First-principles data

Within PBEsol+DMFT, LiVPtHg (F-43m) (on the lattice of LiVPtZn) is found to have a calculated energy band gap of 0.34 eV.

SrV2Al9 (P6/mmm) was studied in PBEsol+SOC, where its average DOS within approximately ±0.4 eV of the Fermi level equals 0.504 states/eV per atom.

Al₂CS (P4̄m2) was studied in r²SCAN, where its ΔH_f equals -0.71 eV per atom.

TiNiSi-type MnCoSi ((001) biaxial strain, ε = +3%) was studied in PBEsol, where its net magnetization equals 1.14 Bohr magnetons per atom.

the zirconium titanium platinum sulfide Zr₂TiPtS₈ (P2/m) (uniaxial [010] strain of +3.6%) was studied in HSE06+D3, where its lattice parameter a equals 6.100 Å, its lattice constant b equals 3.689 Å, its cell parameter along the c axis equals 11.54 Å, its calculated density equals 4.359 g/cm3, its mean nearest-neighbour distance equals 2.470 Å and its shortest bond length from Ti to its first coordination sphere equals 2.450 Å.

MnNF (Pmn2₁) (at a pressure of 8 GPa) was studied in PBEsol+U, where its net magnetization equals 0.00 Bohr magnetons per atom.

Within rVV10, the indium tin chromium chloride InSnCrCl₆ (P3) (shear strain of +3% between the [11̄00] and [112̄0] directions) (remark: doubtful) is found to have an orientationally averaged effective hole mass (harmonic average) of 2.136 mₑ.

When CaO6I2 (P21/c) is measured, the formation enthalpy is -239.6 kcal/mol (298 K). Within r²SCAN, CaO₆I₂ (C2/c) (remark: doubtful) is found to have a ΔH_f of -1.14 eV per atom.

Within LMBJ, manganese chloride (MnCl₂) (P4/nbm) (remark: doubtful) is found to have an electron band mass of 4.10 mₑ.

Within mTASK, the tungsten molybdenum selenide W₂MoSe₆ (P6̄m2) (at a pressure of 1 GPa) is found to have an orientationally averaged effective hole mass (harmonic average) of 0.834 mₑ.

Experiment gives Cd0.6Zn0.4Te (alloy, F-43m) a band gap of 1.84 eV (film, 4.5 K, exciton photoluminescence plus binding energy). Within HSE06, ordered Cd₀.₆Zn₀.₄Te (Cm) is found to have a calculated energy band gap of 1.83 eV.

Within rev-vdW-DF2, SnGe₂C (P3m1) is found to have a ΔH_f of 1.08 eV per atom.

Within r²SCAN, intermetallic Ta₁₁W (Cmmm) is found to have a lattice parameter a of 4.660 Å, a lattice constant b of 13.98 Å, a cell parameter along the c axis of 6.591 Å, a calculated density of 16.81 g/cm3 and a mean nearest-neighbour distance of 2.830 Å.

cesium monouranate (Cs₂UO₄) (I4/mmm) ((001) biaxial strain, ε = +2.25%) was studied in r²SCAN (remark: without LO-TO splitting), where its top zone-centre optical mode equals 692 cm-1.

Within SevenNet-l3i5+D3(BJ) (machine-learned potential), TCNE (C₆N₄) (P2₁/c) ((010) biaxial strain, ε = +1.6%) is found to have an E_strain of 0.431 meV atom⁻¹ and an average in-plane stress (tensile positive) of 0.279 GPa.

Within HSE06, CdHfNbC (P2/m) is found to have a θ_D from the mean sound velocity of 379.8 K.